| Crystal | Space group | System | Functional | Remark | Result | measured |
|---|---|---|---|---|---|---|
| NiAgIn4 | I422 | biaxially strained by +0.5% in the (001) plane | RPBE | - | density of states within about 0.2 eV of the Fermi energy 0.495 states/eV per atom | - |
| MoAg | Cmmm | +2.4% uniaxial strain along [100] | MACE-MPA-0 (machine-learned potential) | - | volume 16.5 Å3/atom | - |
| Mn3Ag2Cu5 | P4/mmm | on the lattice of Mn3Ag2Zn5 | LDA | - | magnetic moment 1.09 μB per atom | - |
| LuZnAlC2 | P-4m2 | - | PBE | - | enthalpy of formation 0.02 eV/atom | - |
| Al3GaP4 | Cm | +1.2% uniaxial strain along [010] | PBEsol | - | static dielectric constant 11.2 | - |
| cubic ceria | - | - | SevenNet-l3i5 (machine-learned potential) | - | longitudinal wave velocity of the polycrystalline aggregate 6.097 km s⁻¹; speed of sound (shear waves, polycrystal) 3.080 km s⁻¹; Debye temperature from elastic constants 430.7 K | longitudinal speed of sound = 6.357 km/s (cubic fluorite, ceramic, ultrasonic time of flight in Paris-Edinburgh press), transverse speed of sound = 3.39 km/s (cubic fluorite, ceramic, ultrasonic time of flight in Paris-Edinburgh press), Debye temperature = 455 K (polycrystal, calorimetric, T^3 term of the heat capacity below 10 K) |
| TiMoCN | P3m1 | ε = +1% along [1-100], all other strain components zero | CHGNet 0.3.0 (machine-learned potential) | - | E_strain 0.232 meV/atom; axial stress under uniaxial loading (tensile positive) 2.483 GPa | - |
| Ga7N3As3Sb | R3m | - | MACE-MPA-0 (machine-learned potential) | - | K_0 68 GPa | - |
| ZrSnTe4 | P-4m2 | - | PBEsol | - | density of states within about 0.2 eV of the Fermi energy 0.566 states/eV per atom | - |
| La5YO9 | R3 | - | HSE06@PBE | - | theoretical E_g^dir 5.779 eV | - |
| α-beryllium iodide | - | ε = +1.6% along [001], all other strain components zero | vdW-DF-cx | doubtful: a control may not isolate what it is meant to, or may not be quite as described | theoretical band gap 3.81 eV | - |
| Mg2ZnO3 | P-6m2 | +1.2% [1-100] uniaxial strain | PBE | without LO-TO splitting | ω_max(Γ) 573 cm^-1 | - |
| CoWP | Pnma | +1% [010] uniaxial strain | CHGNet 0.3.0 (machine-learned potential) | doubtful: it relaxed to a cell whose proportions differ from the given one's by over 8% | E_strain 0.163 meV/atom; axial stress under uniaxial loading (tensile positive) 0.435 GPa | - |
| GeCTe4 | C2 | under 1 GPa | PBE | - | longest Ge bond length in the first coordination shell 2.721 angstrom; (V − V_0)/V_0 -9.072 % | - |
| ordered In0.5Al0.5N | Cm | +2.4% [010] uniaxial strain | r²SCAN | - | longest Al bond length in the first coordination shell 2.010 angstrom; average lateral strain -0.654 % | - |
| ordered GeS0.75Te0.25 | R-3m | - | PBEsol | - | enthalpy of formation -0.21 eV/atom | - |